DFT results

formula & symmetry & lab value & method & remark & formation energy [eV atom⁻¹] \\
\hline
ordered In0.5Al0.5P & I-42d & - & BEEF-vdW & - & -0.45 \\
Na3WO4Cl & P4/nmm & - & optB86b-vdW & - & -2.22 \\
zircon-type HoVO4 & - & - & DFT-LDA & - & -3.36 \\
SrMgSnSe4 & Fdd2 & - & HSE & - & -1.24 \\
goslarite (ZnSO4·7H2O) & - & formation enthalpy = -3078.5 kJ/mol for ZnSO4(H2O)7, or -1.1817 eV/atom (goslarite, 298 K) & RPBE & - & -1.00 \\
HfRh & Pm-3m & formation enthalpy = -192 kJ/mol (give or take 0.023) & PBE0 & - & -0.99 \\
PbFeO(BO3) & Pnma & - & LAK & - & -2.01 \\
K3CdB5O10 & P21/c & - & revTPSS & it relaxed far from the starting structure & -2.23 \\